rhombohedral As₂CaHf in R3̄m, #166, biaxial ε_∥ = -0.5%, (0001) plane by MACE-MPA-0 (machine-learned potential) -> volume 22.8 Å³/atom
TiTaGe2 in Pmm2, +1.2% biaxial strain in the (001) plane by GGA-PBEsol -> volume 16.2 Å³/atom
tetragonal PTa in I4₁md, #109, ε_[100] = -2.4%, uniaxial by rSCAN -> volume 15.6 Å³/atom
tetragonal MgNb₂S₆ in P4₂/mnm, #136 by GGA-PBE -> volume 21.5 Å³/atom
SnO2 in P63/mmc by GGA-PBE -> volume 29.8 Å³/atom; vs experiment: SnO2 (P42/mnm): volume 11.92 Å³/atom (diffraction)
Ga2AlAs3 in P-4m2, P-4m2 order with 22% unlike pairs by GFN1-xTB (tight binding) -> volume 23.2 Å³/atom
monoclinic Bi₃Sb₅ in Cm, #8, Cm atomic arrangement with 42% mixed pairs by GGA-PBE -> volume 34.0 Å³/atom
rhombohedral HgPbSeTe in R3m, #160, P = 1.5 GPa by PET-OMAD-S (machine-learned potential) -> volume 26.9 Å³/atom